Crystal  Symmetry  Case  Method  Remark  Result  experiment
I2 Se1 Si1  C2/m, No. 12  -  rev-vdW-DF2  -  density of states within about 0.2 eV of the Fermi level 0.421 states/eV per atom  -
Al1 B2 P3  Cmcm, No. 63  at 6 GPa  rev-vdW-DF2  -  longest distance from B to its first shell of neighbours 1.893 Å; change in volume -16.00 %  -
Ga1 In1 S2  P4/mmm, No. 123  -  PBE  -  density of states within about 0.2 eV of the Fermi level 0.390 states/eV per atom; shear modulus (Hill average) 23.62 GPa; Young's modulus (Hill average) 62.85 GPa; elastic constant C11 92.84 GPa; elastic constant C12 49.76 GPa; elastic constant C13 40.72 GPa  -
Br1 Cs1  Fm3̄m, No. 225  cell parameters taken from CsCl  MACE-MPA-0 (machine-learned potential)  without LO-TO splitting  highest zone-center phonon 96 cm-1  unstrained Br1 Cs1 (Pm-3m): highest zone-centre phonon = 76.39 cm⁻¹ (measured phonon dispersion)